Simulation summary

[hybrid DFT (HSE06)] tetragonal TiRuIr6 in P4/mmm, tetragonal: theoretical band gap Eg = 0.00 eV
[PET-MAD-S 1.6 (machine-learned potential)] tetragonal TiNbCN in I-4m2, tetragonal: lowest Γ-point phonon frequency excluding acoustic modes (imaginary reported as negative) = 134.5 cm-1
[rigid-ion Morse (force field)] Mg5ZnO6 in P4/mmm, at 1.5 GPa: V/N = 9.4 A^3/atom
[mTASK] beta-WP2, +2% (100) biaxial strain: theoretical band gap Eg = 0.00 eV; vs observed: unstrained WP2 (Cmc21): band gap = 0 eV (a metal, no gap)
[hybrid DFT (HSE06)] kesterite Cu2ZnSnS4: theoretical band gap Eg = 1.31 eV
[MACE-MPA-0 (machine-learned potential)] MnFe2Ni in R-3m (remark: without LO-TO splitting): maximum zone-center phonon frequency (no LO-TO splitting) = 237 cm-1
[DFT (r2SCAN)] NbZrCu2 in P4mm: DOS within ~0.2 eV of EF = 0.419 states/eV per atom, Fermi velocity averaged over the Fermi surface = 4.700 10⁵ m/s
[HISS+SOC] tetragonal RhNi2AgAl4 in P4/mmm, tetragonal: theoretical band gap Eg = 0.00 eV
[DFT-PBEsol] rhombohedral K2InBiI6 in R3, rhombohedral (remark: doubtful): total (electronic + ionic) dielectric constant = 17.1
[DFT (r2SCAN)] rhombohedral CaCu4Bi2 in R-3m, rhombohedral: V/N = 19.5 A^3/atom
[DFT (r2SCAN)] rhombohedral Ta2GaC in R3m, rhombohedral: in-plane ρ0 × λ (⊥ c) = 9.701 10⁻¹⁶ Ω m², ρ0λ along c = 43.38 10⁻¹⁶ Ω m²
[PET-OMat-S (machine-learned potential)] TaPd2 in Immm, +3.6% biaxial strain in the (001) plane: strain energy Es = 39.47 meV atom⁻¹, avg. in-plane stress (+ = tension) = 10.52 GPa
[PET-OMAD-S (machine-learned potential)] orthorhombic Al2Se2Te in Immm, orthorhombic: incompressibility = 47 GPa
[DFT-PBEsol] monoclinic ordered Sn0.5Ge0.5Se2 in C2, monoclinic: D_calc = 4.896 g/cm^3, average nearest-neighbour interatomic distance = 2.401 Å, average distance from Ge to its 4 nearest neighbors = 2.369 Å, average distance from Sn to its 4 nearest neighbors = 2.558 Å
[DFT (r2SCAN)] trigonal Sc2O2S in P-3m1, trigonal, uniaxial strain ε = -1.5% along [0001]: unit cell dimension a = 3.556 Å, unit-cell parameter c = 6.174 Å, D_calc = 3.782 g/cm^3, average nearest-neighbour interatomic distance = 2.235 Å, d_min(Sc–first shell) = 2.118 Å, d_max from Sc to its first coordination shell = 2.126 Å
[WC] hexagonal LiCuGa2O4 in P-6m2, hexagonal: electron effective mass = 0.35 m_e
[AM05] ZrGa2-type TiAl2: V/N = 15.6 A^3/atom; vs observed: volume = 16.09 Å³/atom (diffraction)
[DFT (r2SCAN)] trigonal Al2NP in P3m1, trigonal, +0.8% (11-20) biaxial strain: strain energy Es = 1.463 meV atom⁻¹, avg. in-plane stress (+ = tension) = 2.069 GPa
[BLYP] Ni7Al in I4/mmm, +1.5% biaxial strain in the (100) plane: DOS within ~0.2 eV of EF = 1.260 states/eV per atom, spin polarization near the Fermi level = -66.92 %, largest local spin magnetic moment μ_spin = 0.453 μ_B
[r2SCAN+D3(BJ)-ATM] Y2CuAgSe4 in Cm: hole effective mass (harmonic mean over directions) = 0.521 m_e
[PET-OMat-S (machine-learned potential)] cubic MgHfPd2 in Fm-3m, cubic, +3% (111) biaxial strain (remark: without LO-TO splitting): maximum zone-center phonon frequency (no LO-TO splitting) = 273 cm-1
[DFT-PBEsol] orthorhombic NbTi3C2Si2 in Pmm2, orthorhombic: enthalpy of formation = -0.33 eV per atom
[DFT (r2SCAN)] tetragonal SrAu2Si2 in I4/mmm, tetragonal: D_calc = 8.998 g/cm^3, average nearest-neighbour interatomic distance = 2.656 Å, unit cell dimension a = 4.428 Å, unit-cell parameter c = 10.12 Å, ⟨d⟩ from the Au site to its 4 NNs = 2.589 Å; vs observed: a = 4.37, c = 10.14 Å (ThCr2Si2 type, single crystal, X-ray diffraction)
[WC] tetragonal KNaMgTe2 in I-4m2, tetragonal: enthalpy of formation = -0.95 eV per atom
[r2SCAN+SOC] Rh3Zn5 in Cmmm: V/N = 13.4 A^3/atom
[DFT-PBEsol] PbZnSeTe in Cc (remark: without LO-TO splitting): maximum zone-center phonon frequency (no LO-TO splitting) = 209 cm-1
[mTASK] rhombohedral Ti2Ru3Sb2 in R3m, rhombohedral: hole effective mass (harmonic mean over directions) = 0.512 m_e
[r2SCAN+SOC] tetragonal PtAu2Zn3 in P4/mmm, tetragonal: DOS within ~0.2 eV of EF = 0.281 states/eV per atom
[LC-ωPBE] δ-TaNO, -4.5% (001) biaxial strain: theoretical band gap Eg = 8.35 eV; vs observed: unstrained TaNO (P21/c): band gap = 2.25 eV (powder, optical)
[HISS] monoclinic Ir2RhTe3S6 in C2/m, monoclinic: theoretical band gap Eg = 0.00 eV
[DFT-PBEsol] orthorhombic CaMgInZn2 in F222, orthorhombic: DOS within ~0.4 eV of EF = 0.469 states/eV per atom, maximum zone-centre phonon frequency ω_max of the modelled cell = 256.7 cm-1, energy of mixing ΔE_mix (reference states: CaMg2Zn2 and CaIn2Zn2, both in space group I4/mmm) = -36.57 meV atom⁻¹
[DFT-PBEsol] monoclinic ordered FrTlI1.5Br0.5 in Pm, monoclinic, uniaxial ε_[001] = +2%, ε⊥ = 0 (remark: without LO-TO splitting): maximum zone-center phonon frequency (no LO-TO splitting) = 72 cm-1